First-principles data

According to HSE, Hf7TiO16 (P-1) has a theoretical band gap of 4.57 eV.

According to the study of a defect (r2SCAN, against HSE06's band edges), Cr_B in chalcopyrite CuBSe2 (I-42d) has a ΔH_f of the defect at E_F = E_VBM + E_g/2 in its most favorable growth limit of 1.34 eV.

According to HSE, KNaLaNbO5 (P4/nmm) has a total magnetic moment per atom of 0.00 μ_B/atom.

At the HSE level, scheelite-type YVO4 shows a theoretical band gap of 4.40 eV. Measurements on YVO4 (I41/amd) find an optical gap of 3.7 eV (powder, 295 K, inflection point of the photoluminescence excitation edge).

At the r2SCAN+rVV10 level, SrNi4As2 (P42/mnm) shows a rigidity modulus of 62 GPa and a Young's modulus of elasticity of 160 GPa.

According to r2SCAN+U, monoclinic Sr2CdWO6 has a formation energy per atom of -2.63 eV per atom.

According to r2SCAN+rVV10, lanthanum bismuth telluride (La10Bi3Te3) (P-62m) has an atomic volume of 33.0 Å^3/atom.

According to r²SCAN, yttrium platinum selenide (Y7Pt2Se2) (Imm2) has a total magnetic moment per atom of 0.00 μ_B/atom.

At the r²SCAN level, C_i in gamma-Nb4N3 shows a binding energy E_b of one inserted C atom of 0.48 eV, a ΔV_rel(C_i) of 3.5 Å^3 and a change in the cell's net magnetic moment due to a single carbon interstitial of 0.00 μ_B.

According to r2SCAN, against HSE06's band edges, Co_i in yttrium molybdenum oxide (Y2MoO6) (C2/c) has a donor ionization energy of 0.69 eV and an energy separation between the deepest defect level and the nearest band edge of 1.37 eV.

At the the study of a defect (r2SCAN+rVV10, against HSE06's band edges, with one trapped carrier's self-interaction removed) level, Cu_Cd in ordered CdTe0.5Se0.5 (P-4m2) shows a ΔH_f of the defect at E_F = E_VBM + E_g/2 in its most favorable growth limit of 0.51 eV.

At the r²SCAN level, bismuth rhodium sulfide (BiRhS) (P2_13) shows an ε_∞ (r2SCAN) of 24.32.